Computed values

Ga3As2Bi (space group I-4m2), (100) surface, 8.5 Å film by PBE => theoretical band gap 0.25 eV
ordered WS₀.₅Se₁.₅ (space group C2/m), two-dimensional (2D) nanosheet, 1L nanosheet by HSE06@PBE => theoretical band gap 2.13 eV
Na₂SiO₃ (space group Cmc2₁) by GW (G0W0 from PBE) => theoretical band gap 6.76 eV
HfPtS₂Se₂ (space group Pm), two-dimensional (2D) nanosheet, 2-layer by r²SCAN => theoretical band gap 0.42 eV
orthorhombic GeSe by HSE06 => theoretical band gap 1.16 eV [lab value: band gap 1.2 eV (optical)]
Al3BN4, sheet by HSE06@PBE => theoretical band gap 4.13 eV
cubic Rb₂GeF₆ by HSE06@PBE => theoretical band gap 8.24 eV
rhombohedral Al₄C₃ by HSEsol => theoretical band gap 2.15 eV [lab value: band gap 2.0 eV (approximate value)]